Computed values

Task: estimate the DFT-HSE06 result for CdZn2In2O6 in #160 (P = 10 GPa).
Answer: calculated band gap 2.17 eV

Q: What does DFT-PBEsol give for In2Si2O7 in C2/m (+2% uniaxial strain along [001])?
A: The volume is 12.1 Å³ per atom.
Measurements on unstrained In2Si2O7 (C2/m) find a volume of 11.89 Å³/atom (300 K, diffraction).

Task: estimate the DFT-HSE06 result for BeCdZnS3 in #8.
Answer: calculated smallest direct gap 3.164 eV

Q: What does PET-OMat-S (machine-learned potential) give for Cs2MoF5 in #123 (biaxial ε∥ = +1.5%, (001) plane) (remark: not the ground state)?
A: The volume is 25.3 Å³ per atom.

Task: estimate the DFT-PBEsol result for PdCuAsS in #129.
Answer: volume 20.2 Å³ per atom

Task: estimate the DFT-r2SCAN result for Cu2SiSe3 in #44.
Answer: volume 20.7 Å³ per atom

Q: What does DFT-PBEsol give for CuPtAgAl in #216?
A: The density of states within about 0.2 eV of the Fermi level is 0.309 states/eV per atom and the mean Fermi velocity is 10.85 10⁵ m/s.

Q: What does DFT-PBEsol give for CsAgOsO4 in #82 (remark: without LO-TO splitting)?
A: The highest zone-center phonon frequency is 853 cm⁻¹.

Q: What does MS2 give for NiCo2Sn2 in #187 (remark: not the ground state)?
A: The density of states within about 0.2 eV of the Fermi level is 0.557 states/eV per atom, the spin polarisation near the Fermi level is -30.80 % and the largest spin moment on one atom is 1.412 μB.

Q: What does PET-OMAD-S (machine-learned potential) give for InNbO4 in Cmcm?
A: The bulk modulus is 69 GPa.
In the lab, InNbO4 (wolframite, P2/c) shows a bulk modulus of 179 GPa.

Task: estimate the HSE12s result for KAgSe in #63 (remark: without LO-TO splitting).
Answer: highest zone-center phonon frequency 241 cm⁻¹

Task: estimate the DFT-r2SCAN result for Mg2SiO4 in #36 (biaxially strained by +2.4% in the (001) plane, cell otherwise fixed).
Answer: static dielectric constant 21.9
Measurements on unstrained Mg2SiO4 (forsterite, Pnma) find a static permittivity of 6.2 (298 K).

Task: estimate the DFT-HSE06 result for Al3PAsSb in #156 (biaxial ε∥ = +2.4%, (11-20) plane).
Answer: calculated smallest direct gap 1.020 eV

Q: What does MS0 give for HgMg3Te3Se in #160?
A: The formation energy is -0.86 eV per atom.

Q: What does LAK give for KAsTe2 in #160?
A: The calculated band gap is 0.99 eV.

Task: estimate the MS1 result for NbPdSi in Pnma (on the lattice of HfPdSi).
Answer: calculated band gap 0.00 eV

Task: estimate the DFT-PBEsol result for W2RuAl in #65 (remark: without LO-TO splitting).
Answer: highest zone-center phonon frequency 351 cm⁻¹

Task: estimate the DFT-HSE06 result for CdCoNiPb in #216 (remark: without LO-TO splitting).
Answer: highest zone-center phonon frequency 156 cm⁻¹

Q: What does r2SCAN+rVV10 give for CdSbP in #156?
A: The volume is 22.9 Å³ per atom.

Q: What does PBEsol+DMFT give for WC-type MoN (+2.25% shear deformation between [1-100] and [11-20])?
A: The largest lasting moment of a d shell in the paramagnet is 0.085 μB, the largest instantaneous moment of a d shell is 1.697 μB and the mass enhancement of the quasiparticles is 1.111.

Task: estimate the DFT-r2SCAN result for Cs2ZnCl2F3 in Cmmm.
Answer: volume 22.8 Å³ per atom

Task: estimate the DFT-r2SCAN result for MoRuGe in #187.
Answer: formation energy -0.13 eV per atom

Task: estimate the HSE12 result for PdAuIn2 in #123 (P = 10 GPa).
Answer: density of states within about 0.2 eV of the Fermi level 0.196 states/eV per atom and mean Fermi velocity 13.05 10⁵ m/s

Task: estimate the vdW-DF-C09 result for BaGa4Zn3 in #123.
Answer: volume 19.8 Å³ per atom

Task: estimate the DFT-HSE06 result for MgZn3SSe3 in #156.
Answer: calculated smallest direct gap 2.738 eV

Q: What does PET-OMAD-S (machine-learned potential) give for CsLiTeBr4Cl2 in C2?
A: The bulk modulus is 12 GPa.

Task: estimate the SCAN+rVV10 result for LuNi2B2C in #139 (uniaxial strain ε = +0.5% along [001]).
Answer: volume 10.3 Å³ per atom

Q: What does vdW-DF-cx give for Ca2MgS3 in #9 (remark: doubtful)?
A: The hole mass (harmonic mean over directions) is 5.001 m_e.

Q: What does DFT-r2SCAN give for PtRh4Ti5 in #123?
A: The calculated band gap is 0.00 eV.

Task: estimate the DFT-HSE06 result for La2ScAg3 in P4/mmm.
Answer: density of states within about 0.2 eV of the Fermi level 0.690 states/eV per atom, shear modulus (Hill average) 19.51 GPa, Young's modulus (Hill average) 52.52 GPa, elastic constant C11 65.29 GPa, elastic constant C12 46.51 GPa and elastic constant C13 53.10 GPa

Q: What does PBEsol+DMFT give for ZrTiGeSi3 in #5?
A: The largest lasting moment of a d shell in the paramagnet is 0.056 μB, the largest instantaneous moment of a d shell is 1.620 μB and the mass enhancement of the quasiparticles is 1.060.

Task: estimate the DFT-PBEsol result for Ti4PAsBi2 in #10 (remark: without LO-TO splitting).
Answer: highest zone-center phonon frequency 443 cm⁻¹